When KSeAsS (space group Cc) is calculated with SG4, the V/N is 31.9 A^3/atom.

We ran r²SCAN on Zn3HgW2O8 (space group P1) (uniaxially strained by -2.4% along [001]) and found that its V/N is 13.8 A^3/atom.

We ran LAK on LaIrAl6 (space group P4/mmm) and found that its V/N is 19.6 A^3/atom.

We ran MACE-MPA-0 (machine-learned potential) on SrB2C2 (space group P4/mbm) and found that its V/N is 11.6 A^3/atom.

When FeCo2AlC (space group P4/mmm) ((100) plane strained biaxially by -2%) is calculated with MACE-MPA-0 (machine-learned potential), the V/N is 10.1 A^3/atom.

We ran non-SCC DFTB (tight binding) on α-quartz silicon dioxide (space group P3221) (uniaxially strained by +1% along [0001]) and found that its V/N is 12.4 A^3/atom. When unstrained SiO2 (P3121) is measured, the volume is 12.58 Å³/atom (diffraction).

We ran PBEsol on RhPt2Pd (space group P4/mmm) and found that its V/N is 14.5 A^3/atom.

When 4H-elemental silver (space group P63/mmc) ((0001) plane strained biaxially by +1%) is calculated with HSE06, the V/N is 18.0 A^3/atom. In the lab, unstrained Ag (P63/mmc) shows a volume of 18.04 Å³/atom (diffraction).